Calculated properties

formula	symmetry	system	theory	remark	result	experimental value
GeSi2C2Sn	P3m1	-	PBEsol	-	cell length a 3.492 Å; lattice parameter c 17.60 Å	-
PdNiIn3	P3m1	(11-20) slab, 4.4 Å thin film	PBEsol	-	specific surface energy 1.03 J m⁻²	-
H2Cd2O2BrCl	P3m1	(11-20) slab, 3.7 Å thin film	r²SCAN	-	VBM depth below vacuum 7.71 eV	-
ordered Sn0.5Ge0.5O2	I41/a	(001) slab, 10.7 Å thin film	PBEsol	-	VBM depth below vacuum 7.86 eV	-
romarchite (SnO)	-	sheet, 2-layer slab	PBE+D3(BJ)	-	mean distance to the closest neighbouring atom 2.244 Å; vertical distance between the top and bottom atoms 7.167 Å; mean interlayer spacing ⟨d⟩ 4.817 Å	-
Li4NH	I41/a	(001) slab, 9.8 Å thin film	LDA	-	specific surface energy 1.01 J m⁻²	-
gamma-MoNi3	-	(100) slab, 8.5 Å thin film	WC	-	DOS within ~0.2 eV of E_F 0.940 states/eV per atom	-
CuCrS2	R3m	(11-20) slab, 3.5 Å thin film	HSE06	-	work function φ 5.51 eV	-
ordered Bi2S0.5Se1.5Te	C2/m	sheet, thickness 1 layer	optB86b-vdW	-	VBM depth below vacuum 5.72 eV	-
skippenite (Bi2Se2Te)	-	sheet, thickness 1 layer	r2SCAN+D4	-	computed bandgap 1.53 eV	bulk Bi2Se2Te (alloy, R-3m): band gap = 0.25 eV (ARPES at 10-80 K)
HfTi2	C2/m	(110) slab, 5.7 Å thin film	LDA	-	work function φ 3.61 eV	-
ordered W0.5Mo0.5Se2	P-6m2	Se_W[0] defect, supercell size: 24 atoms	PBE+D3(BJ)	doubtful	total spin moment per cell 0.118 μB; highest spin magnetic moment among all atomic sites 0.053 μB	-
B2 W0.5Mo0.5	-	(110) slab, 8.9 Å thin film	LDA	-	work function φ 5.18 eV	-
Si2AsP3O14	P1	-	PBE	doubtful: it includes the strain energy of another functional's geometry	E_f -1.92 eV per atom	-
Mg6SeSTe4	C2/m	-	PBEsol	-	harmonic mean of the directional hole effective masses 0.465 mₑ; shear modulus (VRH average) 36.32 GPa; aggregate Young's modulus Y (VRH) 89.38 GPa; largest normal-mode wavenumber at the simulation cell's Brillouin-zone center 303.4 cm-1; Hill-averaged Poisson ratio 0.230; isotropic aggregate V_P 4.780 km/s	-
InSc2N3	-	(10-10) film, about 11 Å thick ({211} on the underlying cubic axes)	PBE	-	electron affinity (EA) 3.42 eV	-
CuAu3	Pm-3m	-	EAM (force field)	-	cell volume per atom 15.3 Å³/atom	volume = 15.58 Å³/atom (diffraction)
ordered Ta0.5Nb0.5SeTe	Cm	-	LDA	doubtful: it includes the strain energy of another functional's geometry	E_f -0.64 eV per atom	-
Sn2GeCSi8	Cm	-	PBEsol	-	cell volume per atom 21.7 Å³/atom	-
KZnBi	P4/nmm	(100) slab, 4.7 Å thin film	HSE06+D3(BJ)	-	VBM depth below vacuum 3.01 eV	-
Al4Co3Ru	Im-3m	-	r²SCAN	-	transverse elastic wave velocity in the polycrystal 4.579 km/s; Debye temperature from elastic constants 661.7 K	-
ordered Cd0.25Hg0.25Zn0.5Se0.5S0.5	Pm	Li_Hg defect, site fraction 1/4	MACE-MPA-0+D3(BJ) (machine-learned potential)	-	ΔE_sub -1.86 eV	-
BaSrZrPbO6	F-43m	-	PBEsol	-	largest normal-mode wavenumber at the simulation cell's Brillouin-zone center 767.6 cm-1	-
IrO2	-	(100) film, ~11 Å thick, outermost O replaced by Se	PBE	-	work function φ 4.94 eV	-
La4CuNiO8	Cmmm	-	HSEsol	-	net magnetic moment μ 0.07 Bohr magnetons per atom	-
CoCuSi4	R-3m	(11-20) surface, 3.9 Å film	PBEsol	-	DOS within ~0.2 eV of E_F 0.395 states/eV per atom	-
CuAu-ordered GaAs0.5P0.5	P-4m2	-	PBE	-	cell volume per atom 22.6 Å³/atom	-
La9Pd2Pt4	P1	-	PBE	doubtful: it includes the strain energy of another functional's geometry	E_f -0.82 eV per atom	-
TaNb2C3	I4/mmm	(001) slab, 13.4 Å thin film	PBE	-	computed bandgap 0.00 eV	-
β-ZrNCl	-	sheet, thickness 1 layer	SevenNet-l3i5+D3(BJ) (machine-learned potential)	-	energy of cleavage 0.31 J m⁻²	-
RuCoAl2	Fm-3m	-	r2SCAN+rVV10	-	DOS within ~0.4 eV of E_F 0.503 states/eV per atom	-
W2MoS5Se	Cm	-	PET-MAD-S 1.6+D3(BJ) (machine-learned potential)	-	bulk modulus 58 GPa	-